Computed values

In the lab, AuSe (C2/m) shows a volume of 23.11 Å³/atom (diffraction). We ran r²SCAN+D4 on AuSe (space group P2/m) and found that its average volume per atom is 26.9 Å^3/atom.
When LiSc2CCl2 (space group #164) is calculated with r2SCAN, the average volume per atom is 15.9 Å^3/atom.